Calculations on tetragonal Mg₂SSe (#115) with GGA-PBE (remark: without LO-TO splitting) yield a top optical phonon of 320 cm⁻¹.
With GGA-PBE, we obtain for a sheet of WSeTe (+2% biaxial strain in its plane) an energy relative to the unstrained cell of 9.899 meV/atom and a mean in-plane stress, positive in tension of 2.235 N/m.
Calculations on Si2GeC (P1) with revTPSS yield a density of states within about 0.4 eV of the Fermi level of 0.075 states/eV per atom.
With r²SCAN, we obtain for hexagonal intermetallic Au₂In (#194) (at 10 GPa) a change in volume of -6.881 %.
Calculations on InGa3O6 (Cm) with GW (G0W0 from PBE) yield a computed band gap of 3.57 eV. As measured, (In0.25Ga0.75)2O3 (alloy) has a band gap of 4.55 eV (film).
Calculations on rhombohedral BiCdPRu (#160) with GGA-PBE yield a density of states within about 0.2 eV of the Fermi level of 0.566 states/eV per atom and a mean Fermi velocity of 5.005 10⁵ m/s.
Calculations on B27 SiTi with GGA-PBEsol (remark: doubtful: it includes the strain energy of another functional's geometry) yield an energy of formation of -0.84 eV per atom. When it is measured, the formation enthalpy is -145 kJ/mol (direct reaction calorimetry).
With LDA, we obtain for orthorhombic tantalum niobium germanide (Ta₂NbGe₆) (#21) a volume of 15.5 Å³ per atom.